When MnP-type platinum silicide is calculated with PBE, the average volume per atom is 15.4 Å3/atom. Experiment gives it a volume of 14.95 Å³/atom (diffraction).
We ran MACE-MPA-0 (machine-learned potential) on triiron nitride (Fe3N) (P6_322) (-1% equibiaxial strain in (11-20)) and found that its average volume per atom is 10.1 Å3/atom. Experiment gives unstrained Fe3N (P6322) a volume of 10.58 Å³/atom (diffraction).
We ran PBE on In6AlN2As5 (Cm) and found that its average volume per atom is 24.7 Å3/atom.
When Fe5Ni3 (C2) is calculated with PBEsol, the average volume per atom is 10.9 Å3/atom.
When RuPd2NiSi4 (Pm) is calculated with PBE, the average volume per atom is 14.0 Å3/atom.
When InGaBSb3 (Cm) (-1% uniaxial strain along [010]) is calculated with PET-OMat-S (machine-learned potential), the average volume per atom is 27.4 Å3/atom.
When Zn4ZrP2As2 (P4/mmm) is calculated with PBEsol, the average volume per atom is 19.2 Å3/atom.
When Co2Ni2SiGe (P3m1) (at a pressure of 2.5 GPa) is calculated with PBEsol, the average volume per atom is 10.7 Å3/atom.
We ran non-SCC DFTB (tight binding) on orthorhombic tridymite (silica) (C222_1) (+2% equibiaxial strain in (001)) and found that its average volume per atom is 14.5 Å3/atom. Measurements on unstrained SiO2 (C2221) find a volume of 15.08 Å³/atom (diffraction).
We ran MACE-MPA-0 (machine-learned potential) on CoNi2Si6 (Immm) ([100] axis strained uniaxially by -1.5%) and found that its average volume per atom is 13.2 Å3/atom.
When ScYAl2O6 (P-3m1) is calculated with PBE, the average volume per atom is 11.3 Å3/atom.
When NiTi2 (Fm-3m) is calculated with PBEsol, the average volume per atom is 16.0 Å3/atom. As measured, NiTi2 (Fd-3m) has a volume of 15.11 Å³/atom (diffraction).
We ran SevenNet-l3i5 (machine-learned potential) on Pb2TiTaO6 (P4/mmm) ([100] axis strained uniaxially by -1%) and found that its average volume per atom is 13.2 Å3/atom.
We ran PET-MAD-S 1.6 (machine-learned potential) on dolomite-type MgCdC2O6 and found that its average volume per atom is 10.3 Å3/atom. In the lab, MgCdC2O6 (R-3) shows a volume of 10.30 Å³/atom (diffraction).
We ran LDA on lead tin fluoride (PbSnF4) (C222_1) (initial structure: C2221 (form 1)) and found that its average volume per atom is 16.0 Å3/atom.
When zinc-blende cadmium sulfide is calculated with PBE, the average volume per atom is 26.0 Å3/atom. As measured, it has a volume of 24.81 Å³/atom (diffraction).
We ran SevenNet-0 (machine-learned potential) on hcp silver (-0.75% equibiaxial strain in (11-20)) and found that its average volume per atom is 18.0 Å3/atom. Measurements on unstrained Ag (P63/mmc) find a volume of 17.81 Å³/atom (diffraction).
We ran SevenNet-l3i5+D3(BJ) (machine-learned potential) on In2SeS (P-6m2) (+0.8% equibiaxial strain in (0001)) and found that its average volume per atom is 28.4 Å3/atom.
When schreibersite (triiron phosphide) is calculated with PBEsol, the average volume per atom is 10.7 Å3/atom.
When In6GaAlN8 (Pm) (-0.5% equibiaxial strain in (001)) is calculated with GFN1-xTB (tight binding), the average volume per atom is 16.0 Å3/atom.
When trinickel silicide (Ni3Si) (Pm-3m) is calculated with revTPSS, the average volume per atom is 10.3 Å3/atom.
When GaAlSb2 (R3m) (+0.5% equibiaxial strain in (0001)) is calculated with PBE+D3, the average volume per atom is 29.9 Å3/atom.
We ran PET-OMat-S (machine-learned potential) on Sr4ICl7 (Pm) and found that its average volume per atom is 28.2 Å3/atom.
We ran r²SCAN on pyrochlore cadmium osmate ([111] axis strained uniaxially by -1%) and found that its average volume per atom is 12.0 Å3/atom.